DFT results

| Compound | Symmetry | Case | Theory | Result | measured |
|---|---|---|---|---|---|
| HfTiC | No. 216 | - | rev-vdW-DF2 | magnetization M 0.00 Bohr magnetons per atom | - |
| Fe(OH)3 | Cc | - | r2SCAN+U+rVV10 | formation energy per atom -1.30 eV per atom | Fe(OH)3 (amorphous): formation enthalpy = -196.7 kcal/mol (298 K) |
| Be2B2O3 | No. 141 | - | DFT (r2SCAN) | bulk modulus B 213 GPa | - |
| CsCd2Se3 | No. 92 | - | r2SCAN+rVV10 | O2 mass uptake (step 1) 6.9 % | - |
| ThAuAs2 | I4/mmm | - | DFT (r2SCAN) | crystallographic density Dx 11.10 g/cm³; E_hull (compound itself excluded from the hull) 65 meV/atom; cohesive energy 4.64 eV per atom; density of states at the Fermi energy 0.23 per eV per atom | - |
| TaSiAs | No. 129 | - | hybrid DFT (HSE06) | calculated electronic band gap 0.00 eV | - |
| HfTeS | No. 156 | - | r2SCAN+rVV10 | atomic volume 26.6 Å^3/atom | - |
| TlCoF6 | Fm-3m | - | r2SCAN+U | atomic volume 16.8 Å^3/atom | - |
| CaMnTc2O6 | No. 146 | - | hybrid DFT (HSE06) | calculated electronic band gap 2.57 eV | - |
| VO2Br | No. 8 | - | r2SCAN+rVV10 | crystallographic density Dx 3.77 g/cm³; E_hull (compound itself excluded from the hull) 168 meV/atom; cohesive energy 4.88 eV per atom | - |
| TaSe2 | No. 58 | - | DFT-PBE | formation energy per atom -0.62 eV per atom | - |
| BeHAsO4·H2O | No. 1 | pH: 7 | a Pourbaix diagram (r2SCAN+rVV10, with tabulated energies of ions and oxides) | aqueous decomposition free energy ΔG_pbx at 1.23 V and pH 7 0.07 eV per atom; mole fraction of constituent elements other than O and H leached or evolved as gas at 1.23 V, pH 7 25 %; volume of O-bearing solid corrosion products normalized to the volume of material consumed (pH 7, 1.23 V) 0.7 | - |
| MnPt3O6 | No. 65 | transition: Néel | r2SCAN+U fit to orders | Curie-Weiss temperature from energy mapping -54 K; magnon band width W_mag (fit to spin configurations) 5 meV; magnon speed from a fit to the energies of magnetic configurations 2.0 km/s | - |
| NaGa(CO3)2 | No. 148 | - | hybrid DFT (HSE06) | calculated electronic band gap 5.93 eV | - |
| Mn2Cr(PO4)2 | No. 14 | - | r2SCAN+U | atomic volume 12.3 Å^3/atom | - |
| Ca5CdSn3 | No. 166 | - | DFT-PBEsol | atomic volume 29.6 Å^3/atom | - |
| Bi2TeSe2 | No. 156 | - | hybrid DFT (HSE06) | calculated electronic band gap 0.94 eV | Bi2TeSe2 (alloy, R-3m): band gap = 0.25 eV (ARPES at 10-80 K) |
| double perovskite Ba2InSbO6 | - | - | GW (G₀W₀@HSE06) | calculated electronic band gap 3.69 eV | - |
| LuYSe2F2 | No. 71 | - | DFT (r2SCAN) | magnetization M 0.00 Bohr magnetons per atom | - |
| AuSCl | No. 11 | - | HSE06+D3 | atomic volume 20.6 Å^3/atom | - |
| (POCl3)(Cl2) | P-1 | - | r2SCAN+D4 | formation energy per atom -0.93 eV per atom | - |
| CaSiF6 | R-3 | - | DFT (r2SCAN) | crystallographic density Dx 2.80 g/cm³; E_hull (compound itself excluded from the hull) -65 meV/atom; cohesive energy 5.27 eV per atom | CaSiF6 (tetragonal): density = 2.662 g/cm³ |
| Ni3(TeO3)2Br2 | R-3m | - | r2SCAN+rVV10 | maximum local magnetic moment 1.57 Bohr magnetons; magnetization 0.00 T; magnetic energy difference ΔE = E_other − EFM (lowest-energy other order) -14 meV per magnetic atom | - |
| KGeI3 | P21/m | - | hybrid DFT (HSE06) | calculated electronic band gap 2.69 eV | - |